Simulation summary

Crystal	Space group	System	Functional	Remark	Result	experiment
antiferrodistortive O₃SrTi	-	(100) surface plane, t_film = 8.3 Å	r2SCAN	-	E_vac − E_VBM 6.40 eV	O3SrTi (cubic perovskite, Pm-3m): ionisation energy 7.5 eV ((001) face, photoelectron spectroscopy)
ZrSiS	P4/nmm	Ga substituting for Si, 25% Ga	r2SCAN+D3(BJ)	-	calculated energy gap between occupied and unoccupied states 0.000 eV	-
Sn3SiO8	C2/m	-	rigid-ion Morse (force field)	-	average volume per atom 11.0 Å³/atom	-
alpha-CdO₄S	Pmn2₁	(100) surface plane, t_film = 6.5 Å	r2SCAN	-	E_vac − E_CBM 4.28 eV	-
AlInS₃	Cm	-	revPBE+D3	-	calculated bandgap energy 1.11 eV	-
ordered CuI₀.₅Cl₀.₅	P4̄m2	-	WC	doubtful: it includes the strain energy of another functional's geometry	enthalpy of mixing ΔH_mix from the F4̄3m end members CuI and CuCl 26.78 meV/atom	-
AlAs₃Ni₄	P6̄m2	point defect Hg(Al), on 1 of 4 sublattice sites	PBEsol	-	substitutional energy 1.62 eV	-
Al₄CuIr	I422	-	r2SCAN	-	calculated bandgap energy 0.00 eV	-